formula  space group  system  functional  theoretical band-gap energy [eV]  experiment
rutile titania  P42/mnm, tetragonal  -  GW (G₀W₀@PBE)  3.2  band gap 3.05 eV (rutile)
CaY  Pm-3m, cubic  uniaxially strained by -3% along [110], zero transverse strain  vdW-DF-cx  0.0  -